Calculated properties

La2Bi2O4SeS [Pm] | DFT (PBEsol) | cell volume per atom 20.2 A^3/atom
Zr2Ta2SiGe [Imma], +2% biaxial strain in the (001) plane | DFT (r2SCAN) | lattice parameter a 5.540 Å | b lattice parameter 5.541 Å | lattice parameter c 14.81 Å | D$_{calc}$ 9.424 g/cm^3 | mean nearest-neighbour distance 2.767 Å | minimum first-shell coordination distance d$_{min}$ of Zr 2.815 Å
monoclinic Ba$_2$CaWO$_6$ (barium calcium tungsten oxide) [C2/m, monoclinic], ε_[001] = +2%, uniaxial | DFT (r2SCAN) | static dielectric constant κ 26.4
Ruddlesden–Popper Sr$_3$Ti$_2$O$_7$ | hybrid DFT (HSE06) | calculated E$_{gap}$ 3.45 eV; vs observed: optical gap 3.22 eV (taken as an indirect gap, at an unstated temperature, by photocurrent spectroscopy)
orthorhombic Cs$_2$TlCl$_3$ [Immm, orthorhombic], (001) in-plane biaxial strain of -0.75% | PET-OMAD-S+D3(BJ) (machine-learned potential) (remark: without LO-TO splitting) | highest phonon wavenumber at q = 0 (without LO–TO splitting) 144 cm^-1
tetragonal HfZrO$_4$ (hafnium zirconate) [I$\bar{4}$m2, tetragonal], (001) in-plane biaxial strain of +0.75% | PET-MAD-S 1.6 (machine-learned potential) | energy difference ΔE with respect to the unstrained lattice 1.339 meV per atom | half-trace of the in-plane stress tensor (compression negative) 2.013 GPa
MgB2GeO6 [R-3] | DFT (PBEsol) | second-order elastic constant C$_{13}$ 72.73 GPa | second-order elastic constant C$_{33}$ 223.0 GPa | second-order elastic constant C$_{44}$ 72.15 GPa | polycrystalline Poisson's ratio ν (Hill average) 0.243 | longitudinal sound speed in the polycrystalline material 8.508 km/s | polycrystalline shear wave velocity 4.958 km/s
cubic BaIn$_2$O$_4$ [Fd$\bar{3}$m, cubic], at 1.5 GPa | DFT (PBEsol) (remark: without LO-TO splitting) | highest phonon wavenumber at q = 0 (without LO–TO splitting) 588 cm^-1
hexagonal Ca$_3$NSb [P6$_3$/mmc, hexagonal] | DFT (r2SCAN) | calculated minimum direct energy gap 1.299 eV
orthorhombic Sn$_2$GeSi [Pmm2, orthorhombic], at 2 GPa | optB88-vdW | density of states N(E) averaged over approximately E$_F$ ± 0.2 eV 0.058 states/eV per atom
tetragonal CrZnAl$_2$ [I$\bar{4}$m2, tetragonal] | DFT (PBEsol) | cell volume per atom 13.3 A^3/atom
orthorhombic CuBiS$_2$ [Pnma, orthorhombic], ε_[001] = -2.4%, uniaxial | PET-OMat-S+D3(BJ) (machine-learned potential) | isotropic average of the lattice thermal conductivity tensor at 300 K 2.788 W/m·K | directionally averaged lattice thermal conductivity at 300 K without isotope scattering 2.794 W/m·K; vs observed: unstrained CuBiS2 (Pnma): thermal conductivity 0.5 W/(m K) (300 K)
trigonal SnB$_2$O$_3$Br$_2$ [P31m, trigonal] | vdW-DF2 | cell volume per atom 18.3 A^3/atom
tetragonal Ag$_2$HgSiTe$_4$ [I$\bar{4}$2m, tetragonal] | DFT (r2SCAN) | lowest optical phonon frequency at Γ (imaginary shown as negative) 20.46 cm^-1
cubic Na$_2$LiTlCl$_6$ [Fm$\bar{3}$m, cubic] | hybrid DFT (HSE06) | calculated E$_{gap}$ 2.98 eV
InGaTe2 [P4/mmm], at 6 GPa | DFT (r2SCAN) | relative volume change -9.405 %